Simulation summary

## FeAlF5 (space group C2/c)
r2SCAN+U results
computed band gap: 3.8 eV

## monoclinic YTeI (space group C2/m)
HSE06 results
computed band gap: 1.8 eV

## gamma-GeTe (space group Pnma)
HSEsol results
computed band gap: 0.5 eV
experimental value: GeTe (R3m): optical gap 0.8 eV (crystalline, approximate absorption edge, probably Burstein-shifted above the true gap)

## tetragonal NaBeP (space group P4/nmm)
HSEsol results
computed band gap: 2.2 eV

## azane phase I
r2SCAN results
computed band gap: 5.0 eV

## monoclinic Cs3PdSn3Bi (space group P21/m)
PBE results
computed band gap: 0.5 eV

## orthorhombic YTeCl (space group Pmmn)
an optimally tuned hybrid with spin-orbit coupling results
computed band gap: 2.4 eV

## monoclinic Sr4Lu6O13 (space group P21/m)
r2SCANh results
computed band gap: 4.8 eV

## tetragonal TmBi2O4I (space group P4/mmm)
HSE06 results
remark: 4f levels left out
computed band gap: 2.3 eV

## Na2AgCd2O2F3 (space group P4/nmm)
r2SCAN results
computed band gap: 0.5 eV

## orthorhombic AlSeI (space group Pmn21)
r2SCAN results
computed band gap: 2.2 eV

## Lu3Ni2CuGa3 (space group P-62m), no spin
r2SCAN results
computed band gap: 0.0 eV

## monoclinic LiAlSiS4 (space group Pc)
DD-r2SCANH results
computed band gap: 5.4 eV

## Ca4Al5B11O28 (space group P2)
r2SCAN results
computed band gap: 5.7 eV

## monoclinic yttrium oxytungstate
an optimally tuned hybrid with spin-orbit coupling results
computed band gap: 5.5 eV

## monoclinic Sc2MnAu3 (space group C2/m)
r2SCAN results
computed band gap: 0.0 eV

## hexagonal K2ThF6 (space group P-62m)
r2SCAN results
computed band gap: 7.2 eV

## hexagonal BaPaNbO6 (space group P-6c2)
HSE06 results
computed band gap: 4.9 eV

## cubic FeZrTe (space group F-43m)
HSE06 results
computed band gap: 1.8 eV

## triclinic Na3LiRe4O16 (space group P-1)
DD-r2SCANH with spin-orbit coupling results
computed band gap: 8.5 eV

## monoclinic lutetium orthotantalate (space group P21)
HSE06 results
computed band gap: 5.2 eV

## tetragonal lead(IV) fluoride (space group I41/amd)
r2SCAN results
computed band gap: 2.3 eV

## K3Au(N3)2 (space group P-3m1)
HSE06 results
computed band gap: 2.8 eV

## CsTl2GaF6 (space group Cm)
HSE06 results
computed band gap: 5.7 eV

## hexagonal Sr3CoO3I2 (space group P-6m2)
r2SCAN+U results
computed band gap: 2.5 eV

## hexagonal Ba2CoRuO6 (space group P63mc)
r2SCANh results
computed band gap: 2.3 eV

## Rb2SnTe5 (space group I4/mcm)
HSE06 results
computed band gap: 1.2 eV

## trigonal AlHSe (space group P3m1)
r2SCAN+rVV10 results
computed band gap: 3.4 eV

## orthorhombic lithium metaborate (space group Cmc21)
r2SCAN results
computed band gap: 7.9 eV
experimental value: LiBO2 (P21/c): optical gap 7.56 eV (vacuum-UV transmission cutoff)

## monoclinic K3Sb2(NO3)2F7 (space group C2/m)
HSE06 results
computed band gap: 5.0 eV

## hexagonal GdPt2In (space group P63/mmc)
r2SCAN results
computed band gap: 0.0 eV

## Mg2TiO4 (space group Pnma)
HSE06 results
computed band gap: 6.2 eV